DFT results

compound	symmetry	case	measured	method	remark	result
orthorhombic SSeTi2	Imm2	-0.75% isotropic strain within the (100) plane	-	PBE	-	mean Fermi speed 2.207 10⁵ m/s; total energy per atom referenced to zero strain 1.545 meV per atom; mean in-plane normal stress in the tension-positive convention -2.044 GPa
InScO3	C2/m	-	-	HSE06	-	calculated E_g (direct) 4.641 eV
cubic Cd3Cu	Pm-3m	-	-	PET-OMat-S (machine-learned potential)	-	polycrystalline longitudinal elastic wave velocity v_l 3.234 km/s; shear sound speed (polycrystalline) 1.419 km/s; Debye temperature from elastic constants 178.5 K
orthorhombic F4KNaNi	Fmm2	-	-	PBEsol	-	net magnetization 0.00 μB/atom
monoclinic selenium	C2/m	under 6 GPa	Se (P21/c) at ambient pressure: volume 29.25 Å³/atom (150 K, diffraction)	r2SCAN	-	volume per atom 21.0 Å3/atom
orthorhombic AsPTa2	Imm2	-1% isotropic strain within the (001) plane	-	PBE	-	average DOS within approximately ±0.2 eV of the Fermi level 0.140 states/eV per atom; total energy per atom referenced to zero strain 3.807 meV per atom; mean in-plane normal stress in the tension-positive convention -3.603 GPa
tetragonal N4O3Sc2Si3	P-421m	-	-	PBE	-	density 3.441 g cm⁻³; mean nearest-neighbor separation 1.761 Å; a 7.501 Å; lattice parameter c 4.772 Å; avg. NN distance at the Sc site (9 neighbors) 2.479 Å
wurtzite aluminum antimonide	P63mc	-	AlSb (F-43m): electron mass 0.3 m_e (optical)	PBEsol	-	average electron effective mass 0.15 m_0
CuAu-ordered AlGaN2	-	under biaxial strain of +2% in the (001) plane, other dimensions fixed	-	HSE06@PBE	-	calculated energy band gap 3.63 eV
rhombohedral Cd3Mg2S5	R3m	-	-	PBE	-	volume per atom 24.9 Å3/atom
orthorhombic CoLiO4Sb	Imma	-	-	PBE+U	-	net magnetization 0.00 μB/atom
β-quartz germanium dioxide	P6222	-	GeO2 (rutile, P42/mnm): band gap 4.68 eV (10 K, optical absorption)	HSE06@PBE	-	calculated E_g (direct) 4.926 eV
orthorhombic GeHfO8SiSn	Imm2	-	-	WC	-	average electron effective mass 0.31 m_0
orthorhombic magnesium silicon nitride	Pna21	+0.8% isotropic strain within the (001) plane	-	PBE	-	longest Mg–X distance (X = first-shell neighbor) 2.142 Å; out-of-plane strain normal to (001) -0.450 %
NbSnSe2Te2	-	sheet, +4.8% biaxial strain in its plane	-	PBEsol	doubtful	work function Φ 5.18 eV
LiAuSe	P63/mmc	-	-	r2SCAN	-	volume per atom 20.3 Å3/atom